Calculated properties

compound & space group & functional & volume [Å³ per atom] & measured \\
\hline
rhombohedral Cr3Cu2AsS8 & R-3m & DFT (r2SCAN) & 17.4 & - \\
monoclinic Cu2CeCsCl8 & C2/m & r2SCAN+U & 32.0 & - \\
coldwellite (Ag2Pd3S) & - & DFT (r2SCAN) & 16.1 & - \\
monoclinic C4H3NO3 & P2_1/c & r2SCAN+rVV10 & 9.5 & volume = 9.94 Å³/atom (150 K, diffraction) \\
monoclinic La5BaSb6 & C2/m & r2SCAN+rVV10 & 36.0 & - \\
monoclinic NpPa5N6 & C2/m & DFT (r2SCAN) & 15.1 & - \\
orthorhombic MgRa2Sb2 & Ibam & r2SCAN+rVV10 & 39.9 & - \\
tetragonal Ru5Sc2GeB2 & P4/mbm & DFT (r2SCAN) & 13.0 & - \\
orthorhombic AuRu2Sc8 & Imm2 & DFT (r2SCAN) & 20.5 & - \\
hexagonal Pt6SrNaB2 & P6/mmm & DFT (r2SCAN) & 15.4 & - \\
hexagonal CuBaSb & P-6m2 & r2SCAN+rVV10 & 28.7 & - \\
orthorhombic C14H8O3 & P2_12_12 & r2SCAN+rVV10 & 9.3 & - \\
rhombohedral AuLaTeS & R-3m & r2SCAN+rVV10 & 28.2 & - \\
monoclinic Ag4Mg & C2/m & DFT (r2SCAN) & 17.5 & - \\
tetragonal Ga2PtRhFe2Ti2 & P-4m2 & DFT (r2SCAN) & 13.6 & - \\
monoclinic C12H30I4N2 & C2/m & r2SCAN+rVV10 & 11.1 & volume = 11.72 Å³/atom (295 K, diffraction) \\
Zr3Sb5 & P-4n2 & DFT (r2SCAN) & 24.1 & - \\
rhombohedral ZrUN2 & R-3m & DFT (r2SCAN) & 13.3 & - \\
monoclinic AlAuCa & P2_1/m & DFT (r2SCAN) & 21.3 & - \\
K4TlCl5 & I4/m & r2SCAN+rVV10 & 30.7 & - \\
orthorhombic InPt4La & Cmmm & DFT (r2SCAN) & 19.6 & - \\
Y3BiRu4O14 & R-3m & DFT (r2SCAN) & 12.1 & - \\
beta-BiF3 & - & DFT (r2SCAN) & 13.9 & BiF3 (Fm-3m): volume = 12.09 Å³/atom (295 K, diffraction) \\
triclinic AuMnAg2Cl8 & P-1 & r2SCAN+U & 23.9 & - \\
orthorhombic CuYSrSe3 & Pnma & DFT (r2SCAN) & 24.6 & - \\
tetragonal In5PtNa & P4/mmm & DFT (r2SCAN) & 23.4 & - \\
ZrPd3Zn2 & P4/mmm & DFT (r2SCAN) & 15.3 & - \\
orthorhombic CuTmCaSe3 & Cmcm & DFT (r2SCAN) & 22.7 & - \\
double perovskite ScNaCs2Br6 & - & r2SCAN+rVV10 & 33.1 & - \\
orthorhombic BiPr3O7 & Cmcm & DFT (r2SCAN) & 15.6 & - \\
SrN2 & P42/mnm & DFT (r2SCAN) & 16.7 & - \\
monoclinic PtPd2Te4 & C2/m & DFT (r2SCAN) & 23.6 & - \\